Q: What does PBEsol give for a (0001)-oriented surface of In3Cd (P63/mmc, #194) (13.5 Å thick film)?
A: The work function φ is 3.90 eV.

Q: What does LDA give for a (110)-oriented surface of cubic sodium bismuthide (10.8 Å thick film)?
A: The work function φ is 2.94 eV.

Task: estimate the r2SCAN result for a (110)-oriented surface of Th3B2C3 (P2/m, #10) (5.2 Å thick film).
Answer: density of states within about 0.2 eV of the Fermi energy 0.281 states/eV per atom

Task: estimate the RPBE result for the (001) surface of TiGe2O6 (C2) (5.8 Å film).
Answer: ionization energy 7.10 eV

Task: estimate the PBEsol result for neutral Va_B in CrB-type nickel monoboride (24-atom simulation cell).
Answer: density of states within about 0.4 eV of the Fermi energy 0.349 states/eV per atom

Q: What does PBEsol give for NbZrP (Pnma, #62)?
A: The density of states within about 0.4 eV of the Fermi energy is 0.431 states/eV per atom.

Q: What does PBE give for Ir3NiPt2Cu3 (P31m)?
A: The density is 16.36 g/cm3, the mean nearest-neighbour distance is 2.639 Å, the lattice constant a is 4.677 Å, the unit-cell parameter c is 6.517 Å, the average distance between Ni and its 12 nearest neighbours is 2.686 Å and the average distance between Pt and its 12 nearest neighbours is 2.695 Å.

Q: What does RPBE give for CdHg5Se3S3 (Pm)?
A: The computed E_gap is 0.00 eV.

Q: What does LDA give for a sheet of Zr2SSe3 (Cm) (3 layers) (remark: doubtful)?
A: The conduction-band effective mass is 0.38 m0.

Q: What does LDA give for ordered Hf0.5Ti0.5Ge (Amm2, #38)?
A: The formation energy per atom is -0.54 eV atom⁻¹.

Task: estimate the HSE06@PBE result for Sb substituting for Se in GeSSe (Cc) (8.33% Sb).
Answer: computed E_gap (HOMO-LUMO) 0.975 eV, total spin moment ms of the cell 1 μ_B and maximum local spin moment 0.234 μ_B

Q: What does rigid-ion Morse (force field) give for orthorhombic tridymite (silica) (C2221, #20)?
A: The volume per atom is 15.2 A^3/atom.
Measurements on it find a volume of 15.08 Å³/atom (diffraction).

Q: What does PBEsol give for the (100) surface of NaFeAs (P4/nmm) (9.7 Å film) (remark: doubtful)?
A: The surface energy γ is 1.16 J m-2.

Q: What does PBE give for VTaTe4Se4 (P2, #3)?
A: The average distance between Te and its 5 nearest neighbours is 2.950 Å and the average distance between Se and its 5 nearest neighbours is 2.849 Å.

Q: What does LDA give for a neutral N interstitial in WMo2C3 (P-6m2) (24-atom cell)?
A: The density of states within about 0.4 eV of the Fermi energy is 0.190 states/eV per atom.

Q: What does PBE give for a (001)-oriented surface of MoW2Si6 (Fmmm, #69) (13.6 Å thick film) (remark: doubtful: it includes the strain energy of another functional's geometry)?
A: The surface energy γ is 2.27 J m-2.